Q: What does MACE-MPA-0+D3(BJ) (machine-learned potential) give for CdI2-type hafnium disulphide ((0001) in-plane biaxial strain of +1.5%) (remark: without LO-TO splitting)?
A: The top zone-centre optical mode is 325 cm⁻¹.
Experiment gives unstrained HfS2 (P-3m1) a highest zone-centre phonon of 336 cm⁻¹ (single crystal, Raman scattering).

Task: estimate the PET-OMat-S+D3(BJ) (machine-learned potential) result for K2ClBr (R-3m).
Answer: ΔE_f -2.11 eV per atom

Q: What does DFT (PBEsol) give for Zr₆NiZn intermetallic (Pm3̄, cubic)?
A: The DOS within ~0.2 eV of E_F is 1.283 states/eV per atom.

Task: estimate the HSE03 result for indium aluminum phosphide (In₃Al₂P₅) (I4̄m2, tetragonal) ((001) in-plane biaxial strain of +2%).
Answer: computed energy band gap 1.81 eV
Experimentally, In3Al2P5 (alloy, P63mc) has a band gap of 2.23 eV (nanostructure, 300 K, photoluminescence).

Q: What does optB88-vdW give for Mg₃Au intermetallic (P6₃/mmc, hexagonal) ((0001) in-plane biaxial strain of -0.8%)?
A: The DOS within ~0.2 eV of E_F is 0.264 states/eV per atom, the E(ε) − E(0) is 1.256 meV atom⁻¹ and the mean in-plane stress σ_∥ (positive = tensile) is -1.214 GPa.

Task: estimate the DFT (PBEsol) result for purple plague (AuAl2) (Fm-3m).
Answer: cell volume per atom 18.0 Å³ per atom
In the lab, it shows a volume of 18.00 Å³/atom (diffraction).

Task: estimate the DFT (r2SCAN) result for Hf3ZrNb2N6 (P3m1) (+2.4% biaxial strain in the (0001) plane, other dimensions held).
Answer: mean nearest-neighbour distance 2.261 angstrom, smallest first-neighbour distance of hafnium 2.227 angstrom and longest Hf bond length in the first coordination shell 2.318 angstrom

Q: What does PBE+U give for gadolinium cadmium aluminum sulfide (Gd₃CdAlS₇) (P6₃, hexagonal)?
A: The cell volume per atom is 22.0 Å³ per atom.

Task: estimate the r2SCAN+rVV10 result for 2H-YCuO2 (P63/mmc) (at 9 GPa).
Answer: computed energy band gap 2.99 eV
In the lab, YCuO2 (phase not stated) at ambient pressure shows an optical gap of 3.5 eV.

Task: estimate the DFT (PBEsol) result for Fe₄Co₅Ni intermetallic (P4/mmm, tetragonal) (uniaxial strain ε = -1.5% along [100]).
Answer: DOS within ~0.2 eV of E_F 0.874 states/eV per atom, spin polarization P close to the Fermi level -65.97 %, maximum local spin moment 2.676 μB, E(ε) − E(0) 1.032 meV atom⁻¹ and uniaxial stress σ (positive in tension) -2.151 GPa

Q: What does DFT (PBE) give for pyrite-type magnesium ditelluride (Pa3̄, cubic) (+1.5% biaxial strain in (111), no Poisson relaxation) (remark: without LO-TO splitting)?
A: The top zone-centre optical mode is 200 cm⁻¹.

Q: What does MS2 give for WSiC₂ (P3m1, trigonal) (remark: doubtful: it includes the strain energy of another functional's geometry)?
A: The ΔE_f is 0.33 eV per atom.

Q: What does LAK give for GeSiCSn (P3m1, trigonal) (remark: doubtful: it includes the strain energy of another functional's geometry)?
A: The ΔE_f is 0.41 eV per atom.

Q: What does HSE06@PBE give for GeBi₂Sb₂Te₇ (P3m1, trigonal) ((0001) in-plane biaxial strain of +3%) (remark: doubtful: the step to a band edge, which was taken from another method's bands, may not hold here)?
A: The computed lowest direct bandgap is 0.298 eV.

Q: What does DFT (r2SCAN) give for tungsten molybdenum oxide (WMoO₆) (P2₁, monoclinic) (uniaxial strain ε = +2.25% along [100]) (remark: doubtful: the cells may differ in a second way, such as a distortion that only some of them made, so their differences needn't come from the stated change)?
A: The electron effective mass is 0.50 mₑ.

Q: What does PET-OMat-S+D3(BJ) (machine-learned potential) give for Ga4AlAs5 (Cm)?
A: The G_VRH is 39.59 GPa and the Hill-averaged Young's modulus is 99.42 GPa.

Task: estimate the HSE06@PBE result for InTe (indium(II) telluride) (P6₃/mmc, hexagonal) (uniaxial strain ε = +0.8% along [112̄0]).
Answer: computed lowest direct bandgap 0.778 eV
In experiments on InTe (P63/mmc), the band gap is 1.8 eV (film, 2 layers, scanning tunnelling spectroscopy).

Q: What does r2SCAN+D3(BJ) give for Sc₅SbSe₂Te₇ (P3m1, trigonal) (remark: doubtful: the gap is so narrow that the bands may be crossed or inverted)?
A: The computed energy band gap is 0.03 eV.

Task: estimate the r2SCAN+rVV10 result for tetragonal bismuthyl chloride.
Answer: electron effective mass 0.36 mₑ

Task: estimate the hybrid DFT (HSE06) result for a nanosheet of GeSb₂SeTe₃ (uniaxially strained by -0.5% along a shortest lattice vector) (remark: doubtful: the k-points may have missed a band edge, or a crossing of bands).
Answer: ionization potential 5.10 eV

Q: What does DFT (LDA) give for Co₃In₂Bi₂ intermetallic (C2/m, monoclinic)?
A: The total magnetic moment per atom is 0.37 μB/atom.

Q: What does PET-OMat-S (machine-learned potential) give for ScNbGe2Te2 (P4mm)?
A: The cell volume per atom is 21.1 Å³ per atom.

Q: What does WC give for HfSiO₄ (hafnium orthosilicate) (R3̄m, rhombohedral)?
A: The computed energy band gap is 4.09 eV.
Experiment gives HfSiO4 (amorphous) a band gap of 6.0 eV.

Task: estimate the DFT (PBE) result for yttrium aluminum nitride (YAlN₂) (P3m1, trigonal).
Answer: crystal density 4.159 g/cm3, mean nearest-neighbour distance 2.012 angstrom, unit cell dimension a 3.468 angstrom, c 11.03 angstrom and Y-site bond length averaged over the 4 nearest neighbours 2.211 angstrom